With DFT-PBE, we obtain for Ti3CoPd2Ge3 (Amm2) (+1% uniaxial strain along [001]) a lattice constant a of 3.714 Å, a lattice constant b of 11.44 Å, a lattice constant c of 6.445 Å, a density of 7.680 g/cm³, a mean distance to the nearest neighbour of 2.499 Å and a shortest distance from Ti to its first shell of neighbours of 2.641 Å.
With DFT-PBEsol, we obtain for Cu9RhPt2 (P4/mmm) a volume of 12.3 Å³ per atom.
With DFT-PBEsol, we obtain for WTaN (P3m1) (in the TaWC lattice) a density of states within about 0.2 eV of the Fermi level of 0.598 states/eV per atom and a mean Fermi velocity of 6.052 10⁵ m/s.
Experiment gives unstrained TiO2 (anatase, I41/amd) a = 3.78, c = 9.52 Å and a density of 3.9 g/cm³. Calculations on anatase (TiO2) (+1% equibiaxial strain in (001)) with DFT-PBEsol yield a lattice constant a of 3.811 Å, a lattice constant c of 9.424 Å, a density of 3.876 g/cm³, a mean distance to the nearest neighbour of 1.943 Å, a shortest distance from O to its first shell of neighbours of 1.943 Å and a longest distance from O to its first shell of neighbours of 1.974 Å.
In experiments on CO2 (Pa-3), the volume is 14.82 Å³/atom (150 K, diffraction). With DFT (LDA), we obtain for CO2 (Fd-3m) a volume of 10.3 Å³ per atom.
Calculations on ZnBeS2 (P-6m2) with DFT (LDA) yield a volume of 16.7 Å³ per atom.
Calculations on GaCa6N5 (P63/mcm) with PBEsol+D3 yield an electron effective mass of 0.37 electron masses.
With PET-OMat-S (machine-learned potential), we obtain for Al2NP (Ima2) a volume of 15.2 Å³ per atom.
Calculations on Ta2O5 (Cm) (under +1.5% shear between [010] and [001]) with DFT-r2SCAN yield a mean distance to the nearest neighbour of 1.938 Å, a shortest distance from Ta to its first shell of neighbours of 1.861 Å and a longest distance from Ta to its first shell of neighbours of 2.337 Å.
With PW91, we obtain for Mn2ScSb2 (P-3m1) a density of states within about 0.2 eV of the Fermi level of 0.822 states/eV per atom and a largest spin moment on one atom of 3.235 μB.
Calculations on ordered Ta0.6Nb0.4N (Amm2) (+0.5% equibiaxial strain in (001)) with DFT-PBEsol yield a volume of 10.7 Å³ per atom.
With DFT-PBEsol, we obtain for AlIn2N3 (Imm2) (-3.6% strain along the [001] axis, no transverse cell relaxation) an energy relative to the unstrained cell of 11.81 meV/atom and a uniaxial stress, positive in tension of -7.565 GPa.